- Ni(111), 13.8-Å-thick slab: DFT (PBE) DOS within ~0.2 eV of EF 1.606 states/eV per atom, spin polarization around the Fermi energy -78.90 %, largest single-site spin moment (m_max) 0.680 Bohr magnetons
- CsCl-type RbCl(110), 16.5-Å-thick slab: DFT (PBE) (remark: doubtful: it includes the strain energy of another functional's geometry) surface energy γ 0.15 J/m²
- LaSnPb₂ (#123): PET-OMat-S (machine-learned potential) arithmetic mean of the Voigt and Reuss shear moduli 18.23 GPa, E_VRH 48.39 GPa, largest normal-mode wavenumber at the simulation cell's Brillouin-zone center 114.1 cm-1, LaPb₃–LaSn₃ mixing energy (Pm3̄m endmembers as reference) 8.297 meV atom⁻¹, ν_VRH 0.327, aggregate compressional wave velocity VP 2.758 km/s
- W₄MoN₅ (#187), B atom occupying a N lattice site (B_N) (site 1 of 3), site fraction 1/20: DFT (r2SCAN) (remark: doubtful: the cells may differ in a second way, such as a distortion that only some of them made, so their differences needn't come from the stated change) energy of substitution -1.42 eV
- TiTaAl₄ (#38): DFT (PBE) (remark: doubtful: it includes the strain energy of another functional's geometry) E_form -0.34 eV/atom
- 2H-WS₂ (#194), sheet, 1 monolayer: LAK calculated smallest direct gap 2.079 eV; vs lab value: bulk WS2 (P63/mmc): smallest direct gap 1.97 eV (spectroscopic ellipsometry)
- C2Si (P3m1): DFT (PBEsol) calculated band-gap energy 1.14 eV
- Bi4Te2Se (R-3m): SevenNet-0 (machine-learned potential) E_form -0.23 eV/atom
- AlN(110) (#216), 9.2-Å-thick slab: HSE06@PBE calculated band-gap energy 3.99 eV; vs lab value: bulk AlN (zinc blende, F-43m): band gap 5.34 eV (indirect)
- CsO (#71): DFT (PBEsol) ε(0) 7.7
- NbMoN2 (P-6m2), (11-20) surface, 8.8 Å film: DFT (PBE) (remark: doubtful: it includes the strain energy of another functional's geometry) surface energy γ 1.58 J/m²
- FeB (#63): DFT (r2SCAN) calculated band-gap energy 0.00 eV; vs lab value: FeB (Pnma): band gap 0 eV (a metal, no gap)
- ScHf₂Zr₂AlN₂ (#156): DFT (PBE) (remark: doubtful: it includes the strain energy of another functional's geometry) E_form -1.06 eV/atom
- CoIrPt₄Ni₂Si₈ (#8): DFT (PBE) DOS within ~0.4 eV of EF 0.283 states/eV per atom, IrPt₂NiSi₄–CoPt₂NiSi₄ mixing energy (Pm endmembers as reference) 0.707 meV atom⁻¹
- CoNi2Al3 (P-3m1), neutral Ni vacancy, 36-atom cell: DFT (r2SCAN) DOS within ~0.4 eV of EF 0.539 states/eV per atom
- Ti₂SiGe (#47), neutral Ge-site vacancy (V_Ge), supercell of 32 atoms: DFT (PBE) DOS within ~0.4 eV of EF 0.749 states/eV per atom